Computed values

vdW-DF2 gives PtNiCu2 (space group I4/mmm) (remark: doubtful) a Fermi velocity averaged over the Fermi surface of 2.541 10⁵ m/s.
r2SCAN+SOC predicts that PtCoO2 (space group R-3m) has a cell volume per atom of 10.2 Å³/atom.
hybrid DFT (HSE06) gives AlSb3Nb4O16 (space group P1) (remark: doubtful: the cell isn't fully relaxed) a lowest optical-branch frequency at the BZ center (negative for an imaginary mode) of 44.75 1/cm.
rev-vdW-DF2 gives 3R-MoTe2 (space group R3m) (-1.5% biaxial strain parallel to (0001)) a cell volume per atom of 25.3 Å³/atom. Experimentally, unstrained MoTe2 (P63/mmc) has a volume of 24.96 Å³/atom (diffraction).
hybrid DFT (HSE06) predicts that the Ta-Sn compound Ta3Sn (space group Pm-3n) (uniaxial [111] strain of -1.5%, laterally clamped) (remark: doubtful: the k-mesh, or the interpolation on it, may be too coarse) has a N(E) within ~0.2 eV of EF of 0.842 states/eV per atom.
HISS predicts that Bi3S3O2 (space group I4/mmm) (+1.5% [100] uniaxial strain) has a theoretical smallest direct gap of 0.977 eV.
DFT (r2SCAN) predicts that Nb5W (space group C2/m) has an average first-shell bond length around the Nb site of 3.006 Å.
DFT (r2SCAN) predicts that MnCo5P (manganese cobalt phosphide) (space group P4/mmm) (remark: doubtful; without LO-TO splitting) has an ω_max(Γ) of 371 1/cm.
PET-MAD-S 1.6 (machine-learned potential) gives Zr6Ti4ZnAg (space group I4/mmm) a ΔEf of -0.02 eV per atom.
Stillinger-Weber (force field) gives Hg2ZnSe2Te (space group I-4m2) a Hill shear modulus of 16.78 GPa, a VRH Young's modulus of 45.32 GPa, a c11 of 71.57 GPa, a c12 of 35.36 GPa, a c13 of 42.64 GPa and a c33 of 71.15 GPa.
r2SCAN+rVV10 predicts that Al2Se3 (space group Cc) (+2% biaxial strain in the (001) plane, other dimensions held) has a theoretical smallest direct gap of 2.471 eV. When unstrained Al2Se3 (α, monoclinic, Cc) is measured, the band gap is 3.1 eV.
DFT-PBEsol predicts that ScN (scandium nitride) (space group R3m) (remark: without LO-TO splitting) has an ω_max(Γ) of 674 1/cm. As measured, ScN (Fm-3m) has a highest zone-centre phonon of 340.7 cm⁻¹ (film, spectroscopic ellipsometry).